DFT results

Sn₂CuLi₂ (101) (No. 141) (8.6 Å thick) was studied in HSE06 hybrid DFT, where its density of states within about 0.2 eV of the Fermi energy equals 0.267 states/eV per atom.
Within PBEsol+D3, ZnAgTe₂ (110) (No. 122) (4.4 Å thick) is found to have a vacuum work function of 5.50 eV.
Within HSE06 hybrid DFT, VMoSe₂Te₂ (No. 6) is found to have a density of states within about 0.4 eV of the Fermi energy of 0.189 states/eV per atom, a spin polarization near the Fermi level of -47.32 % and a largest on-site spin moment of 1.530 μ_B.
Within r²SCAN+D3(BJ), BiNa₃O₄ (110) (No. 13) (8.5 Å thick) (remark: doubtful: the cell's symmetry or starting geometry may have kept it from a lower structure) is found to have an E_vac − E_CBM of 4.33 eV.
Within HSEsol, a free-standing 2D crystal of MnCa₂I₆ (No. 162) (2L) is found to have an E_vac − E_CBM of 2.91 eV.
Within PBEsol+DMFT, the (010) surface of Na2Cu2CrTe4 (C2/m) (5.9 Å film) is found to have a calculated energy gap of 0.00 eV.
Sn₄Ag (101) (No. 125) (6.6 Å thick) was studied in r2SCAN meta-GGA (remark: doubtful), where its density of states within about 0.2 eV of the Fermi energy equals 0.306 states/eV per atom.
Within r2SCAN meta-GGA, neutral antisite Ni on the Mg sublattice (Ni_Mg) in Ni₄HfMg (No. 216) (24-atom host supercell, chemical potentials taken from the elemental phases) is found to have a ΔE_f of 0.02 eV.
Cu3Au-type Ir₃Ti (111) (8.9 Å thick) was studied in HSE06 hybrid DFT, where its density of states within about 0.2 eV of the Fermi energy equals 0.715 states/eV per atom.
Within PET-OMat-S (machine-learned potential), the (11-20) surface of PtAgCu5Al (R3m) (4.2 Å film) is found to have a surface formation energy of 1.25 J/m^2.
Within DFT (PBEsol), a Si-on-Ga substitution (Si_Ga) (10-fold site) in Al₈Ga₃La₃ (No. 71) (1 of 9 replaced) is found to have a density of states within about 0.4 eV of the Fermi energy of 0.386 states/eV per atom.
Within DFT (PBEsol), neutral antisite S on the Zr sublattice (S_Zr) (site 2 of 2) in ZrS₂ (No. 12) (calculated in a cell of 36 atoms) (remark: doubtful: it relaxed to a cell whose proportions differ from the given one's by over 8%) is found to have a calculated max. energy gap near E_F of 0.911 eV and a calculated HOMO-LUMO gap of 0.911 eV. Experiment gives undoped ZrS2 (1T octahedral layered, P-3m1) a band gap of 1.68 eV.
Within r2SCAN meta-GGA, Cr₂W₃ (110) (No. 123) (8.6 Å thick) is found to have a ⟨d_NN⟩ of 2.541 angstrom, a slab thickness between the outermost nuclei of 6.605 angstrom and a minimum distance between any two atoms of 2.475 angstrom.
NiPd₆Cr₂ (001) (No. 69) (11.6 Å thick) was studied in r2SCAN meta-GGA (remark: not the ground state; doubtful), where its surface formation energy equals 1.78 J/m^2.
Within r2SCAN meta-GGA, InZnPS (11-20) (No. 160) (16.0 Å thick) is found to have a surface formation energy of 0.55 J/m^2.
Within BEEF-vdW, ordered PbSe₀.₅Te₀.₅ (010) (No. 12) (11.1 Å thick) (remark: doubtful: it includes the strain energy of another functional's geometry) is found to have a surface formation energy of 0.39 J/m^2.
Within r²SCAN+rVV10, PtPb2 (I4/mcm) is found to have a density of states within about 0.4 eV of the Fermi energy of 0.462 states/eV per atom.
Within revM06, β-Sr₂SiO₄ (No. 14) is found to have a calculated max. energy gap near E_F of 8.272 eV and a calculated HOMO-LUMO gap of 8.272 eV.
Within HSE06 hybrid DFT, In₂PBi (110) (No. 122) (6.7 Å thick) (remark: doubtful: it includes the strain energy of another functional's geometry) is found to have a surface formation energy of 0.46 J/m^2.
Within HSE06 hybrid DFT, SnNi₂Sb (11-20) (No. 187) (9.8 Å thick) is found to have a vacuum work function of 4.74 eV.
A Zn-on-Al substitution (Zn_Al) in ordered In₀.₅Al₀.₅As₀.₇₅Sb₀.₂₅ (No. 38) (Zn doping level: 8.33%) was studied in r2SCAN meta-GGA, where its calculated max. energy gap near E_F equals 0.263 eV and its calculated HOMO-LUMO gap equals 0.000 eV.
Within DFT (PBEsol), ordered Sc₄Pt₂CuZn₀.₅Cd₀.₅ (No. 10) is found to have an incompressibility of 121 GPa.
NiPd₂Pt₃Co₄ (110) (No. 123) (3.8 Å thick) was studied in MACE-MPA-0 (machine-learned potential), where its surface formation energy equals 1.87 J/m^2.
Zn₅NbZr₄ (No. 123) was studied in r2SCAN meta-GGA, where its a equals 3.373 angstrom, its c-axis length equals 15.71 angstrom, its volumetric mass density equals 7.292 g cm⁻³, its ⟨d_NN⟩ equals 2.844 angstrom and its minimum distance between any two atoms equals 2.761 angstrom.